DFT results

r2SCAN+rVV10 predicts that Bi3LaS6 (space group Pmn2_1, #31) (remark: without LO-TO splitting) has a top zone-centre optical mode of 313 cm^-1.
DFT-HSE06 predicts that Cs2SiF6 (space group Fm-3m, #225) (remark: without LO-TO splitting) has a top zone-centre optical mode of 722 cm^-1. Experimentally, it has a highest zone-centre phonon of 723 cm⁻¹ (powder, infrared absorption in Nujol mull).
r2SCAN+rVV10 predicts that YBr3Cl2O4 (space group P-1, #2) (remark: without LO-TO splitting) has a top zone-centre optical mode of 827 cm^-1.
DFT-r2SCAN gives ordered ZnSe0.5S0.5 (space group P-4m2, #115) (remark: without LO-TO splitting) a top zone-centre optical mode of 286 cm^-1.
r2SCAN+rVV10 gives PbS (space group Pnma, #62) (remark: without LO-TO splitting) a top zone-centre optical mode of 262 cm^-1. As measured, PbS (Fm-3m) has a highest zone-centre phonon of 65 cm⁻¹ (at 300 K).
DFT-r2SCAN predicts that ZnBeSe4C4N4 (space group I-4, #82) (remark: without LO-TO splitting) has a top zone-centre optical mode of 2234 cm^-1.
DFT-r2SCAN gives PdAsP (space group Cc, #9) (remark: without LO-TO splitting) a top zone-centre optical mode of 394 cm^-1.
DFT (LDA) gives Ti2BiRbO6 (space group Imm2, #44) (remark: without LO-TO splitting) a top zone-centre optical mode of 809 cm^-1.
DFT-HSE06 gives CsK2BiF6 (space group Pmmm) (remark: without LO-TO splitting) a top zone-centre optical mode of 373 cm^-1.
DFT-r2SCAN predicts that HfNa2F6 (space group P2_1/c, #14) (remark: without LO-TO splitting) has a top zone-centre optical mode of 575 cm^-1.
r2SCAN+rVV10 gives Zn3Sr3Sb4 (space group I-43d, #220) (remark: without LO-TO splitting) a top zone-centre optical mode of 179 cm^-1.
DFT-r2SCAN predicts that SrBi2O6Te (space group Cmc2_1, #36) (remark: without LO-TO splitting) has a top zone-centre optical mode of 707 cm^-1.